Calculated properties

compound	symmetry	system	method	remark	volume [Å³ per atom]	measured
Mn4Fe2PbSn	No. 115	-	SevenNet-l3i5 (machine-learned potential)	not the ground state; doubtful: it relaxed to a cell whose proportions differ from the given one's by over 8%	15.0	-
FeAlO4	No. 14	-	r2SCAN	not the ground state	9.0	-
Zn3Hg3Se5Te	No. 12	-	PBEsol	doubtful: this method may have relaxed the cell to another structure than the given one	21.6	-
RbGaAsH	P63mc	-	HSE06	-	23.2	-
Tm2O2Te	No. 164	-	PET-OMat-S (machine-learned potential)	doubtful: it relaxed to a cell whose proportions differ from the given one's by over 8%	18.4	-
MgIn2HfO6	No. 148	-	vdW-DF3-opt2	-	12.5	-
KCdCO3Cl	No. 187	-	PBEsol	-	16.1	-
GeCl3F3Si	No. 12	-	r2SCAN+D3(BJ)	-	23.1	-
Y5Sc3As2P6	No. 166	-	PET-OMAD-S+D3(BJ) (machine-learned potential)	-	20.2	-
PbSn2ZnS4	No. 25	-	SevenNet-0 (machine-learned potential)	-	24.4	-
InAl2BN4	No. 10	-	HSE06	-	9.1	-
Ca2MgCo2	No. 71	-	r2SCAN	doubtful: it relaxed to a cell whose proportions differ from the given one's by over 8%	21.8	-
HgZnSeTe	No. 31	-0.5% uniaxial strain along [100]	PBEsol	-	27.9	-
beta-acetonitrile (methyl cyanide)	-	-	r2SCAN+D3(BJ)	-	9.5	volume 10.74 Å³/atom (206 K, diffraction)
Ge3Sn2SeTe4	No. 8	-	PBEsol	doubtful: it relaxed to a cell whose proportions differ from the given one's by over 8%	27.2	-
Ba2SrZr2SnO9	No. 164	-	r2SCAN	-	14.4	-